First-principles data

Task: estimate the MACE-MPA-0 (machine-learned potential) result for Hf2SnSe6 (Immm) (pressure: 2 GPa).
Answer: volume 23.3 Å³/atom

Q: What does DFT-LDA give for tin selenide (F-43m)?
A: The calculated band gap is 0.00 eV.
In experiments on SnSe (orthorhombic Pnma layered), the band gap is 0.86 eV (300 K, earlier reports).

Q: What does GGA-PBE give for HoMn3InSe6 (P1)?
A: The formation energy is -0.97 eV/atom.

Q: What does PBE0 give for Sc3Al2InN6 (C2/m)?
A: The calculated smallest direct gap is 2.667 eV.

Task: estimate the MACE-MPA-0 (machine-learned potential) result for NiCu7 (Cmmm).
Answer: shear modulus (Hill average) 50.64 GPa and Young's modulus (Hill average) 135.2 GPa

Q: What does GFN1-xTB (tight binding) give for W2MoReS8 (Pmm2) (remark: doubtful: it relaxed to a cell whose proportions differ from the given one's by over 8%; without LO-TO splitting)?
A: The highest zone-center phonon frequency is 439 cm-1.

Task: estimate the GGA-PBEsol result for 4H-zinc sulfide.
Answer: energy relative to the R3m (form 1) structure -0.19 meV/atom

Task: estimate the PET-MAD-S 1.6 (machine-learned potential) result for AlB2-type yttrium diboride ((0001)-plane biaxial strain: -1%).
Answer: lowest optical phonon at the zone centre (negative if imaginary) 321.5 cm⁻¹

Q: What does r²SCAN give for Ta2S5 (Cmmm) (at 3 GPa)?
A: The lattice constant a is 4.847 Å, the lattice constant b is 14.51 Å, the lattice constant c is 4.709 Å, the density is 5.238 g/cm³, the mean distance to the nearest neighbour is 2.361 Å and the shortest distance from S to its first shell of neighbours is 2.323 Å.

Q: What does r²SCAN give for RuCo2Si6 (P-3m1) (remark: doubtful: it includes the strain energy of another functional's geometry)?
A: The formation energy is -0.36 eV/atom.

Q: What does GGA-PBEsol give for SrCaGaTaO6 (I-4) (remark: doubtful)?
A: The hole mass (harmonic mean over directions) is 2.013 m_e.

Task: estimate the GGA-PBE result for theta-TaN (P-6m2) (-2% biaxial strain in the (0001) plane).
Answer: volume 10.4 Å³/atom
In the lab, unstrained TaN (P-6m2) shows a volume of 10.78 Å³/atom (diffraction).

Task: estimate the rev-vdW-DF2 result for titanium dioxide (P3221) ((0001)-plane biaxial strain: -1.6%).
Answer: calculated smallest direct gap 3.454 eV
When unstrained TiO2 (anatase, I41/amd) is measured, the smallest direct gap is 3.5 eV.

Q: What does PET-OMAD-S (machine-learned potential) give for VMoN2 (R-3m) (remark: without LO-TO splitting)?
A: The highest zone-center phonon frequency is 608 cm-1.

Task: estimate the GGA-PBEsol result for ZrTiSiGe (Pm) (+1.6% uniaxial deformation along [010], cell otherwise fixed).
Answer: density of states within about 0.4 eV of the Fermi level 0.417 states/eV per atom, energy relative to the unstrained cell 3.054 meV/atom and uniaxial stress, positive in tension 3.655 GPa

Q: What does GGA-PBE give for BaCeNCl3 (Ima2) ((001)-plane biaxial strain: +3.6%)?
A: The hole mass (harmonic mean over directions) is 3.697 m_e, the energy relative to the unstrained cell is 6.316 meV/atom and the mean in-plane stress, positive in tension is 1.004 GPa.

Task: estimate the r²SCAN result for MgCdSn2O6 (Cm) (-1% axial strain in the [100] direction).
Answer: mean electron effective mass 0.25 m_e

Q: What does GGA-PBEsol give for a 2D sheet of ZrHfS2Se2 (in the ZrPtS2Se2 lattice)?
A: The calculated band gap is 0.35 eV.

Q: What does GGA-PBEsol give for TiWNi2Si4 (P2/m) (pressure: 2 GPa)?
A: The density of states within about 0.2 eV of the Fermi level is 0.463 states/eV per atom.

Q: What does GGA-PBEsol give for BaTiO2S (P4/mmm) (pressure: 2.5 GPa)?
A: The change in volume is -1.937 %.

Q: What does GGA-PBEsol give for In4PAsSb2 (R3m)?
A: The volume is 30.6 Å³/atom.

Q: What does GGA-PBE give for orthorhombic barium indate (+1% axial strain in the [001] direction)?
A: The volume is 17.7 Å³/atom.
When unstrained Ba2In2O5 (Ima2) is measured, the volume is 16.97 Å³/atom (diffraction).

Q: What does PBE+D3(BJ) give for a sheet of MgCdCl4 (+2% uniaxial strain in its plane, at right angles to a shortest lattice vector)?
A: The electron affinity is 3.52 eV.

Q: What does GGA-PBE give for WMoGe2Si2 (P4mm)?
A: The density of states within about 0.2 eV of the Fermi level is 0.147 states/eV per atom.

Q: What does GGA-PBE give for TlScO2 (R-3m)?
A: The calculated smallest direct gap is 1.062 eV.

Q: What does WC give for Li4PbSe2I2 (P4/mmm) (+2.4% axial strain in the [100] direction)?
A: The calculated band gap is 0.65 eV.

Q: What does PBE+D3(BJ) give for ordered WS1.5Se0.5 (P3m1)?
A: The lattice constant a is 3.184 Å, the lattice constant c is 12.29 Å, the density is 8.353 g/cm³ and the mean distance to the nearest neighbour is 2.430 Å.

Task: estimate the PET-OMat-S (machine-learned potential) result for FeCo3 (P4/mmm) ((100)-plane biaxial strain: +1%).
Answer: volume 11.2 Å³/atom

Task: estimate the rSCAN result for IrNiGeSi (P4mm) (remark: doubtful: it includes the strain energy of another functional's geometry).
Answer: formation energy -0.30 eV/atom

Task: estimate the CHGNet 0.3.0+D3(BJ) (machine-learned potential) result for ordered CdSe0.5S0.5 (P-4m2) (+2% axial strain in the [100] direction).
Answer: volume 26.9 Å³/atom

Task: estimate the HSE03 result for ordered Sn0.25Ge0.75O (Pm).
Answer: calculated band gap 1.44 eV

Task: estimate the GGA-PBE result for NaBiF2Br2 (P4mm) ((001)-plane biaxial strain: +2%).
Answer: energy relative to the unstrained cell 2.208 meV/atom and mean in-plane stress, positive in tension 0.972 GPa